According to DFT (PBE), Ge2Si3 (space group Cm) has an electron band mass of 0.23 m0.
At the DFT (PBEsol) level, rutile tin(IV) oxide (space group P4_2/mnm) (+0.8% (001) biaxial strain) shows a lowest optical phonon frequency at Γ (imaginary shown as negative) of 110.8 cm-1.
At the MACE-MPA-0 (machine-learned potential) level, GaAlPSb (space group P3m1) shows an elastic constant C44 of 29.30 GPa, a ν (Hill average) of 0.305, an estimated Vickers hardness (empirical correlation) of 4.663 GPa, a longitudinal sound velocity vl (polycrystalline) of 5.157 km s⁻¹, a polycrystalline transverse sound velocity of 2.732 km s⁻¹ and a Debye temperature ΘD from the average sound velocity of 310.8 K.
At the PET-OMAD-S (machine-learned potential) level, trigonal HgZnSe2 (space group P3m1) (remark: without LO-TO splitting) shows an ω_max(Γ) of 207 cm-1.
At the SCAN level, monoclinic VWSi4 (space group C2/m) shows a density of states within about 0.2 eV of the Fermi energy of 0.319 states/eV per atom.
At the MACE-MPA-0 (machine-learned potential) level, RbLaCuO3 (space group Imm2) shows a lowest optical phonon frequency at Γ (imaginary shown as negative) of -145.8 cm-1.
According to DFT (PBEsol), triclinic Pb5SnS4Se2 (space group P1) has a cell length a of 4.201 Å, a lattice parameter b of 8.403 Å, a length of lattice vector c of 9.394 Å, a ρ_calc of 7.605 g/cm³ and a mean NN distance of 2.915 Å.
According to rev-vdW-DF2, orthorhombic silicon(IV) selenide (+1% (100) biaxial strain) has a hole conductivity effective mass (directional harmonic mean) of 1.223 m0.
According to r2SCAN meta-GGA, tetragonal GeSi11 (space group P-4m2) (+2.4% (001) biaxial strain) has a hole conductivity effective mass (directional harmonic mean) of 0.200 m0, an energy relative to the unstrained structure of 12.59 meV per atom and a mean in-plane normal stress in the tension-positive convention of 4.058 GPa.
At the PBE+rVV10L level, orthorhombic HfNbGe4 (space group F222) (+3% (001) biaxial strain) shows a density of states within about 0.2 eV of the Fermi energy of 0.332 states/eV per atom.
At the DFT-LDA level, Ge3Si3N8 (space group Imm2) (-1.5% biaxial strain in the (001) plane) shows a static dielectric constant ε0 of 13.6.
At the PET-OMAD-S (machine-learned potential) level, rhombohedral Cs4HgCdTe2 (space group R-3m) shows a formation enthalpy of -0.66 eV per atom.
At the DFT-LDA level, K2NiF4-type calcium orthosilicate (+1% (110) biaxial strain) shows a theoretical lowest direct bandgap of 4.932 eV.
According to DFT (PBE), InAl4As3Sb2 (space group R3m) has an electron band mass of 0.08 m0.
According to DFT (PBE), hexagonal NbCrGe (space group P-62m) (under uniaxial strain of +3% in the [0001] direction) has a density of states within about 0.2 eV of the Fermi energy of 0.604 states/eV per atom.
According to DFT (PBE), hexagonal Nb3TiN4 (space group P-6m2) (-2% (0001) biaxial strain) has a lattice strain Δd/d0 of the (0001) planes of 0.667 %.
At the vdW-DF level, monoclinic Al3B5As8 (space group Cm) (+1% (010) biaxial strain) shows a density of states within about 0.4 eV of the Fermi energy of 0.086 states/eV per atom.
According to revPBE, trigonal ZnSiN2 (zinc silicon nitride) (space group P3m1) (remark: doubtful: it includes the strain energy of another functional's geometry) has a formation enthalpy of -0.33 eV per atom.
According to DFT-LDA, orthorhombic ZrTiV2O8 (space group C222) has a magnetization M of 0.16 μB per atom.
According to r2SCAN meta-GGA, stannite-type Cu2CdSnTe4 has a V/N of 30.1 A^3/atom.
According to PBE+D3(BJ), trigonal InGa2AlSe4 (space group P3m1) (+2% (0001) biaxial strain) (remark: doubtful) has an electron band mass of 0.10 m0.
At the DFT (PBEsol) level, cubic Al4As3N (space group P-43m) shows a V/N of 18.9 A^3/atom.
According to r2SCAN meta-GGA, rhombohedral Ru4Co3 (space group R-3m) has a density of states within about 0.2 eV of the Fermi energy of 1.189 states/eV per atom, a spin polarization near EF of -12.74 % and a maximum spin magnetic moment on a single atom of 1.875 Bohr magnetons.
At the r2SCAN meta-GGA level, tetragonal Ca6PSbCl6 (space group P4/mmm) shows a theoretical lowest direct bandgap of 2.117 eV.
At the PBE+D3(BJ) level, Mg2ZnO3 (space group C2/m) (-3% biaxial strain in the (001) plane) (remark: doubtful) shows a hole conductivity effective mass (directional harmonic mean) of 1.459 m0.
According to DFT-LDA, ZrSn3Se8 (space group P-3m1) (+0.75% biaxial strain in the (0001) plane) has an energy relative to the unstrained structure of 1.083 meV per atom and a mean in-plane normal stress in the tension-positive convention of 0.932 GPa.
At the DFT-LDA level, orthorhombic LiRh4Au2Cd (space group Pmmm) shows a density of states within about 0.2 eV of the Fermi energy of 1.446 states/eV per atom.
According to PBE+U, trigonal Zn2SSe (space group P3m1) (-0.5% (0001) biaxial strain) has a V/N of 21.3 A^3/atom.
According to r2SCAN meta-GGA, beta-dimagnesium silicide has a compression modulus of 58 GPa. When Mg2Si (Fm-3m) is measured, the bulk modulus is 55 GPa.
According to PET-OMat-S (machine-learned potential), tetragonal Lu2MnAlO6 (space group P4/mmm) (remark: without LO-TO splitting) has an ω_max(Γ) of 805 cm-1.
According to DFT (PBE), tetragonal CaZrO2S (space group P4/mmm) has a GH of 61.73 GPa, a VRH-averaged elastic modulus E of 156.4 GPa, an elastic constant C11 of 315.9 GPa, an elastic constant C12 of 74.15 GPa and an elastic constant C13 of 33.99 GPa.
At the SevenNet-0+D3(BJ) (machine-learned potential) level, rhombohedral InGaS2 (space group R3m) (remark: without LO-TO splitting) shows an ω_max(Γ) of 318 cm-1.